Calculations on ordered Ge$_{2.5}$Si$_{0.5}$N$_4$ in R-3m (under biaxial strain of -2.4% in the (0001) plane, other dimensions fixed) with PET-OMat-S (machine-learned potential) yield a ΔE vs. the undeformed cell of 22.95 meV/atom and a mean biaxial stress (tension positive) of -16.48 GPa.
Calculations on AgCu$_2$In in Pm with r2SCAN yield a density of states within about 0.2 eV of the Fermi energy of 0.308 states/eV per atom.
Calculations on lithium hexafluorostannate (Li$_2$SnF$_6$) in P-31m (under uniaxial strain of +1% in the [11-20] direction) with r2SCAN yield a static ε$_r$ of 6.7.
With Stillinger-Weber (force field), we obtain for Cd$_2$Hg$_3$Te$_6$Zn in P3m1 (P3m1 ordered phase, 30% dissimilar pairs) an energy per atom referenced to the P3m1-ordered phase with 20% unlike pairs of 0.016 meV/atom.
Measurements on LiNbO3 (R3c) find a band gap of 4.0 eV (approximate). Calculations on ferroelectric LiNbO3 in R3c with PBE yield a calculated energy band gap of 3.48 eV.
Calculations on O$_2$PtS$_2$Sr$_2$ in Imm2 (under uniaxial strain of +1% in the [001] direction, other dimensions fixed) with PBE (remark: doubtful) yield a density of states within about 0.2 eV of the Fermi energy of 0.121 states/eV per atom.
With SCAN, we obtain for RbLiTa2O6 in Pmm2 (-1% uniaxial strain along [100]) an effective mass of electrons of 0.48 m₀.
Calculations on MgCdZn2O4 in P3m1 (-1% uniaxial strain along [11-20]) with PBE yield an effective mass of electrons of 0.17 m₀.
Calculations on CI$_4$Pb$_4$ in I4/mmm (in the unit cell of Ca$_4$CI$_4$) with LDA yield a density of states within about 0.2 eV of the Fermi energy of 0.262 states/eV per atom.
Experiment gives AgAlLi2 (F-43m) a volume of 16.00 Å³/atom (diffraction). With PBEsol, we obtain for AgAlLi$_2$ in F-43m a volume per atom of 15.2 Å³/atom.
Calculations on LaB2 in P6/mmm (+3% biaxial strain in the (11-20) plane) with r2SCAN yield a density of states within about 0.2 eV of the Fermi energy of 0.481 states/eV per atom, a mean carrier speed at the Fermi energy of 6.100 10⁵ m/s and a mean biaxial stress (tension positive) of 2.365 GPa.
With PBE, we obtain for InGa2B3N6 in P3m1 (at 1.5 GPa) a volume per atom of 9.3 Å³/atom.
Calculations on ordered Ga$_{0.5}$Al$_{0.5}$Sb in R3m with PBE yield a calculated energy band gap of 0.18 eV.
Calculations on C$_6$Hf$_3$NbTi$_2$ in C2/m with RPBE yield a calculated energy band gap of 0.00 eV.
Calculations on Al$_2$BiO$_6$Sc in R3 with PBEsol yield a volume per atom of 10.4 Å³/atom.
Calculations on Na$_6$O$_8$SiW in P2 with PBEsol yield a length of lattice vector a of 5.274 Å, a cell length b of 6.627 Å, a unit-cell parameter c of 5.619 Å, a ρ of 4.232 g/cm^3, a mean nearest-neighbour distance of 1.952 Å and a β (conventional cell) of 107.3 °.
Calculations on calcium difluoride (CaF$_2$) in Fm-3m with PBEsol yield an effective mass of electrons of 0.55 m₀.
Calculations on Y2Al3BN6 in P3m1 with WC yield an effective mass of electrons of 0.24 m₀.
Calculations on cubic perovskite potassium bismuthate with PBEsol (remark: doubtful) yield a lowest zone-center optical phonon frequency (negative if imaginary) of 104.3 cm⁻¹.
Calculations on Al$_2$NiRu in P4/mmm (under uniaxial strain of +3.6% in the [001] direction, other dimensions fixed) with LDA yield an electronic density of states at the Fermi level N(E$_F$) of 0.353 states/eV per atom, a mean carrier speed at the Fermi energy of 5.389 10⁵ m/s, a ΔE vs. the undeformed cell of 15.80 meV/atom and an axial stress under uniaxial loading (tensile positive) of 11.07 GPa.
Calculations on Bi$_2$Sb$_2$Se$_3$Te$_3$ in Pm ([100]–[010] shear strain: +4.5%) with PBE0@PBE (remark: doubtful: the step to a band edge, which was taken from another method's bands, may not hold here) yield a calculated E$_g$ (direct) of 0.622 eV.
With PBEsol, we obtain for cubic gallium(III) antimonide (under uniaxial strain of -0.8% in the [001] direction) a volume per atom of 28.5 Å³/atom.
With PBE, we obtain for Ba2AlTaO6 in Fm-3m an effective mass of electrons of 0.91 m₀.
Experimentally, YTaO4 (phase not stated) has an optical gap of 5.1 eV (undoped, absorption and luminescence spectra). With PBE, we obtain for yttrium orthotantalate (YTaO$_4$) in P-4m2 a calculated energy band gap of 2.40 eV.